Computed values

compound & symmetry & case & expt. & theory & remark & result \\
\hline
InNa2Gd3S6 & C2/m, #12 & - & - & SevenNet-0 (machine-learned potential) & - & bulk modulus B0 43 GPa \\
ordered Ge0.2Si0.8C & I-4, #82 & - & - & r2SCAN meta-GGA & without LO-TO splitting & maximum zone-center phonon frequency (no LO-TO splitting) 858 1/cm \\
BaMgTiSe4 & P4/nbm & - & - & r²SCAN+SOC & - & cell volume per atom 31.6 Å³ per atom \\
TaSe2 & R-3m & -2.25% uniaxial strain along [11-20], other dimensions held & - & rev-vdW-DF2 & - & N(E) within ~0.2 eV of EF 0.540 states/eV per atom; average vF 5.079 10⁵ m/s \\
ZnNi6W & P4/mmm, #123 & (001) plane strained biaxially by -1% & - & DFT (PBEsol) & - & cell volume per atom 11.1 Å³ per atom \\
AgK2Rb3Sb2 & R-3m, #166 & - & - & HSE06 hybrid DFT & - & cell volume per atom 40.0 Å³ per atom \\
CuSiS3 & Pmma, #51 & - & - & PBEsol+DMFT & - & largest local d moment surviving at long times in the paramagnet 0.024 μ_B; largest unscreened (instantaneous) d-shell local moment 0.376 μ_B; ratio of the quasiparticle effective mass to the band mass 1.004 \\
NiPtSe4 & C2/m, #12 & - & - & r²SCAN+D3(BJ) & - & lowest ω_opt(Γ) (< 0 if imaginary) 94.44 1/cm \\
Y2NBi & P4/nmm, #129 & - & - & MACE-MPA-0 (machine-learned potential) & - & bulk modulus B0 78 GPa \\
Ga5N3Sb2 & R3m, #160 & - & - & HSE06 hybrid DFT & - & N(E) within ~0.2 eV of EF 0.172 states/eV per atom \\
ordered InSb0.75P0.25 & Cm, #8 & under uniaxial strain of -1% in the [001] direction & - & HSE06 hybrid DFT & - & cell volume per atom 32.3 Å³ per atom \\
Hf2N & I41/amd, #141 & - & - & TM & - & N(E) within ~0.2 eV of EF 0.416 states/eV per atom \\
Al5IrTi & P4/mmm, #123 & - & - & PET-OMat-S (machine-learned potential) & - & lowest ω_opt(Γ) (< 0 if imaginary) 139.6 1/cm \\
La2Ba2O5 & C2/m, #12 & - & - & HSE06 hybrid DFT & - & E_form -3.09 eV atom⁻¹ \\
CrB-type NbB & Cmcm & +3% biaxial strain in the (010) plane & - & r2SCAN meta-GGA & - & N(E) within ~0.2 eV of EF 0.220 states/eV per atom; average vF 5.742 10⁵ m/s; E_strained − E_unstrained 38.00 meV/atom; average in-plane normal stress (+ tensile, − compressive) 16.92 GPa \\
TaMoGa & I4mm & - & - & HSE06 hybrid DFT & - & N(E) within ~0.2 eV of EF 0.183 states/eV per atom; average vF 3.961 10⁵ m/s; Hill shear modulus 110.7 GPa; polycrystalline Young's modulus (Hill) 282.0 GPa; c11 326.8 GPa; c12 152.1 GPa \\
SeOF2 & Pca21, #29 & - & - & MGGAC & - & computed energy gap 4.92 eV \\
Sn4SiGe3 & Cm & -0.5% uniaxial strain along [001] & - & SevenNet-0+D3(BJ) (machine-learned potential) & - & cell volume per atom 28.4 Å³ per atom \\
SrCu4Ag & R3m & - & - & r2SCAN meta-GGA & - & cell volume per atom 17.0 Å³ per atom \\
InO & I4/mmm & - & - & HSE06 hybrid DFT & - & a 3.913 angstrom; c 9.488 angstrom; mass density 5.981 g/cm3; average nearest-neighbor distance 2.190 angstrom; mean interatomic distance between indium and its 4 nearest neighbouring atoms 2.190 angstrom \\
ZrNb2Si2C5 & P3m1 & - & - & SevenNet-0 (machine-learned potential) & doubtful: the cell is unstable against strain in DFT & c44 27.20 GPa; Poisson's ratio (Hill) 0.385; polycrystalline longitudinal elastic wave velocity vl 7.305 km s⁻¹; transverse elastic wave velocity in the polycrystal 3.156 km s⁻¹; θD^el 450.7 K \\
Al2LaSi2 & P-3m1, #164 & - & - & HSE06 hybrid DFT & - & N(E) within ~0.2 eV of EF 0.329 states/eV per atom \\
Ca2AsCl & P4/mmm, #123 & - & - & r²SCAN0 & - & computed direct gap Eg,dir 1.677 eV \\
zinc-blende GaSb & F-43m, #216 & sheared by +6.75% between the [110] and [001] axes & unstrained GaSb (zinc blende, F-43m): highest zone-centre phonon = 225.6 cm⁻¹ (Raman scattering) & vdW-DF2 & without LO-TO splitting & maximum zone-center phonon frequency (no LO-TO splitting) 191 1/cm \\